Simulation summary

Calculations on Mo2Ru3Ni [P-6m2] (under +2.25% shear between [11-20] and [1-100]) with HISS yield a magnetic moment of 0.15 μB per atom.

With DFT (r2SCAN), we obtain for Ga3B4P7 [I-4m2] (biaxially strained by -3% in the (100) plane) a lattice parameter c of 34.43 angstrom, a calculated density of 3.877 g/cm3, an average nearest-neighbor distance ⟨d_NN⟩ of 2.050 angstrom, a shortest B–neighbor distance in the first coordination shell of 1.984 angstrom, a longest B–X distance (X = first-shell neighbor) of 2.041 angstrom and an out-of-plane strain ε_⊥ for the (100) orientation of 1.425 %.

Calculations on LuGa2N3 [Imm2] with DD-PBE0 yield a calculated energy gap of 2.93 eV.

Calculations on BaCaBiF [P4/nmm] with PET-MAD-S 1.6 (machine-learned potential) yield a V/N of 30.5 Å³ per atom.

Calculations on Ti3MoRu2 [P4/mmm] (with the lattice vectors of Zr3MoRu2) with TM yield an electronic DOS in a window of about ±0.2 eV centered on the Fermi energy of 0.825 states/eV per atom.

Calculations on MgZnPbSnS4 [P2/m] with DFT (r2SCAN) (remark: without LO-TO splitting) yield a highest Γ-point phonon frequency of 268 cm^-1.

Calculations on tungsten(V) fluoride [C2/c] (biaxially strained by +2.4% in the (001) plane) with MS-PBEl yield an electronic DOS in a window of about ±0.4 eV centered on the Fermi energy of 0.550 states/eV per atom.

As measured, LiZnP (F-43m) at ambient pressure has a band gap of 2.12 eV (95 K). With hybrid DFT (HSE06), we obtain for lithium zinc phosphide [F-43m] (at a pressure of 9 GPa) a calculated energy gap of 1.77 eV.